DFT results

BiCrS3 (No. 161) by r²SCAN+rVV10 → maximum on-site magnetic moment 2.76 μB, saturation magnetization 0.34 T, E(lowest non-FM order) − E(FM) 11 meV per magnetic atom
pyrochlore In2Mn2O7 by r²SCAN+U → maximum on-site magnetic moment 2.68 μB, saturation magnetization 0.61 T
Cl4GdLi (No. 88) by r2SCAN (remark: the magnetic order is undecided) → maximum on-site magnetic moment 6.97 μB, saturation magnetization 0.59 T, E(lowest non-FM order) − E(FM) 0.0 meV per magnetic atom
Mn2SnS4 (Cmmm) by r²SCAN+rVV10 → maximum on-site magnetic moment 4.30 μB, saturation magnetization 0.00 T, E(lowest non-FM order) − E(FM) -101 meV per magnetic atom
Mn3BN (Cmcm) by r2SCAN → maximum on-site magnetic moment 2.83 μB, saturation magnetization 0.00 T, magnitude of the spin polarization at the Fermi level 0.0 %, E(lowest non-FM order) − E(FM) -21 meV per magnetic atom
Ca2CoFeO6 (No. 148) by r²SCAN+U → maximum on-site magnetic moment 3.08 μB, saturation magnetization 0.77 T, E(lowest non-FM order) − E(FM) 23 meV per magnetic atom
PtTe3Y4 (No. 221) by r²SCAN+rVV10 → maximum on-site magnetic moment 0.14 μB, saturation magnetization 0.07 T, magnitude of the spin polarization at the Fermi level 21 %, E(lowest non-FM order) − E(FM) 11 meV per magnetic atom
Mn2N2Sr (No. 164) by r2SCAN → maximum on-site magnetic moment 3.45 μB, saturation magnetization 0.00 T, E(lowest non-FM order) − E(FM) -619 meV per magnetic atom
LaBeN2 (I-42d) by r2SCAN → maximum on-site magnetic moment 0.33 μB, saturation magnetization 0.22 T, magnitude of the spin polarization at the Fermi level 69 %, E(lowest non-FM order) − E(FM) 6 meV per magnetic atom
H3LiNi (No. 63) by r2SCAN → maximum on-site magnetic moment 0.37 μB, saturation magnetization 0.00 T, magnitude of the spin polarization at the Fermi level 0.0 %, E(lowest non-FM order) − E(FM) -7 meV per magnetic atom
As3Ba2CuMn2 (No. 194) by r2SCAN → maximum on-site magnetic moment 4.09 μB, saturation magnetization 0.00 T, E(lowest non-FM order) − E(FM) -262 meV per magnetic atom
Cs2I6NiV (No. 225) by r²SCAN+U → maximum on-site magnetic moment 2.82 μB, saturation magnetization 0.15 T, E(lowest non-FM order) − E(FM) 15 meV per magnetic atom
CoMoN2 (No. 194) by r2SCAN → maximum on-site magnetic moment 2.26 μB, saturation magnetization 0.00 T, E(lowest non-FM order) − E(FM) -79 meV per magnetic atom
AsCuSe3 (No. 162) by r2SCAN → maximum on-site magnetic moment 0.24 μB, saturation magnetization 0.00 T, magnitude of the spin polarization at the Fermi level 0.0 %, E(lowest non-FM order) − E(FM) -4.4 meV per magnetic atom
full-Heusler GeMnRu2 by r2SCAN → maximum on-site magnetic moment 3.37 μB, saturation magnetization 0.00 T, magnitude of the spin polarization at the Fermi level 0.0 %, E(lowest non-FM order) − E(FM) -77 meV per magnetic atom; vs observed: ordered moment 3.8 μB (for Mn, neutron diffraction)
Eu3O5Si (No. 130) by r2SCAN → maximum on-site magnetic moment 6.73 μB, saturation magnetization 1.92 T, E(lowest non-FM order) − E(FM) 8 meV per magnetic atom; vs observed: saturation moment per atom 2.23 μB (0 K)